DFT results

According to GGA-PBEsol, CrW3C2N2 (space group Fmm2) (+1.2% biaxial strain in the (001) plane) has a unit-cell parameter a of 5.609 angstrom, a unit-cell edge length b of 5.734 angstrom, a c of 9.787 angstrom, a ρ_calc of 13.83 g/cc, an average nearest-neighbor distance ⟨d_NN⟩ of 2.147 angstrom and a shortest N–neighbor distance in the first coordination shell of 2.150 angstrom.

According to HSE06@PBE, Pb3SeO6 (space group Cmcm) (at 1.5 GPa) has a calculated minimum vertical band gap of 3.088 eV.

At the Tersoff (force field) level, Ge₂Si (space group C2/m) shows a volume per atom of 22 Å^3/atom.

At the rigid-ion Morse (force field) level, GeSi2O6 (space group C222) (+2.4% biaxial strain in the (001) plane, other dimensions held) shows a strain energy of 13.93 meV/atom and a mean in-plane normal stress in the tension-positive convention of 6.008 GPa.

At the GGA-PBE level, AgNiAsCl (space group R3m) shows a volume per atom of 19 Å^3/atom.

According to r²SCAN, AlWMo2 (space group P2/m) (-1.6% biaxial strain in the (100) plane) has a unit-cell parameter a of 2.740 angstrom, a unit-cell edge length b of 4.328 angstrom, a c of 5.228 angstrom, a ρ_calc of 10.98 g/cc, an average nearest-neighbor distance ⟨d_NN⟩ of 2.646 angstrom and a shortest W–neighbor distance in the first coordination shell of 2.669 angstrom.

At the SevenNet-0 (machine-learned potential) level, Mg2SnSiO6 (space group R3) shows a G_VRH of 78.88 GPa, a polycrystalline Young's modulus (Hill) of 202.9 GPa, a C11 of 319.9 GPa, a C12 of 137.2 GPa, a C13 of 75.99 GPa and a C33 of 237.5 GPa.

At the MACE-MPA-0 (machine-learned potential) level, Li2HOCl (space group Pnma) shows an enthalpy of formation of -1.8 eV atom⁻¹.

According to PET-OMAD-S (machine-learned potential), SrCaZrTiO6 (space group P-42c) (+2% uniaxial strain along [001]) has a strain energy of 4.265 meV/atom and a uniaxial tensile stress (negative in compression) of 5.410 GPa.

At the GGA-PBEsol level, a two-dimensional (2D) nanosheet of GaN shows a calculated minimum vertical band gap of 2.470 eV.

At the HSE06@PBE level, antifluorite K₂SnCl₆ shows a calculated minimum vertical band gap of 3.732 eV.

According to LDA, ordered GaP₀.₇₅As₀.₂₅ (space group P4̄m2) ((001) plane strained biaxially by -1.6%) has a calculated minimum vertical band gap of 1.377 eV.

According to GGA-PBEsol, MgMnO₂ (space group C2/m) (remark: doubtful) has a reciprocal of the direction-averaged inverse hole effective mass of 1.779 m0.

According to r²SCAN, PdNi₃Si₄ (space group Pm) (-1.2% strain applied along the [001] axis) has a volume per atom of 13 Å^3/atom.

At the r²SCAN level, beta-LiAg (space group Pm3̄m) shows a DOS within ~0.2 eV of E_F of 0.273 states/eV per atom.

At the GGA-PBE level, HfN (space group P63/mmc) (-0.8% uniaxial strain along [0001]) shows a lowest optical-branch frequency at the BZ center (negative for an imaginary mode) of 137.2 cm⁻¹.

According to GGA-PBE, MnCoSn2O6 (space group R3) (remark: not the ground state) has a net magnetic moment μ of 0.8 Bohr magnetons per atom.

At the r²SCAN level, TlVOF₄ (space group P2₁/c) shows a net magnetic moment μ of 0.0 Bohr magnetons per atom.

At the WC level, SrZn2Sb2 (space group P-3m1) (+3% uniaxial strain along [11-20]) (remark: doubtful) shows a DOS within ~0.2 eV of E_F of 0.057 states/eV per atom.

According to GGA-PBEsol, CoCu (space group P6̄m2) has an enthalpy of formation of 0.2 eV atom⁻¹.

According to GGA-PBEsol, Be₂Zn₃S₄Se (space group R3m) has a Θ_D (elastic) of 402.8 K.

At the GGA-PBEsol level, NbWCo₄ (space group F4̄3m) (-0.75% strain applied along the [110] axis) shows a net magnetic moment μ of 0.1 Bohr magnetons per atom.

At the GGA-PBE level, a two-dimensional (2D) nanosheet of InSe (in-plane uniaxial ε = +2.4%, ⊥ shortest lattice translation, other dimensions kept constant) shows an electron effective mass m* of 0.18 m0.

At the PBE+D3(BJ) level, Sn3ZnO4 (space group P-1) shows a ρ_calc of 5.815 g/cc, an average nearest-neighbor distance ⟨d_NN⟩ of 2.094 angstrom, a unit-cell parameter a of 5.934 angstrom, a unit-cell edge length b of 5.988 angstrom and a c of 8.036 angstrom.

According to GGA-PBEsol, a two-dimensional (2D) nanosheet of HfZrSn₂Se₈ (uniaxial strain of -1.2% in the sheet plane, transverse to the shortest primitive vector) (remark: doubtful: the k-mesh, or the interpolation on it, may be too coarse) has a lowest optical-branch frequency at the BZ center (negative for an imaginary mode) of -62.53 cm⁻¹.

According to GGA-PBEsol, wurtzite AlN (space group P6₃mc) (-1.5% strain applied along the [112̄0] axis) has a volume per atom of 10 Å^3/atom. In experiments on unstrained AlN (P63mc), the volume is 10.43 Å³/atom (diffraction).

According to TPSS, V₆PbGe (space group P6̄m2) has a DOS within ~0.2 eV of E_F of 1.220 states/eV per atom.

According to GGA-PBEsol, LaNdFeO₄ (space group I4mm) has a net magnetic moment μ of 0.8 Bohr magnetons per atom.

At the GGA-PBE level, CaMg₂N₂ (space group P3̄m1) shows a Θ_D (elastic) of 696.4 K.

According to LAK, BaCaTi2O6 (space group P4/mmm) has a calculated minimum vertical band gap of 2.681 eV.

According to SevenNet-l3i5 (machine-learned potential), PdNi₅Al₆ (space group C2/m) ((010) plane strained biaxially by -1.5%) has a strain energy of 1.230 meV/atom and a mean in-plane normal stress in the tension-positive convention of -0.986 GPa.

At the PBE+D4 level, HgO (space group Imm2) shows a volume per atom of 18 Å^3/atom. Experimentally, HgO (Imm2) has a volume of 16.13 Å³/atom (diffraction).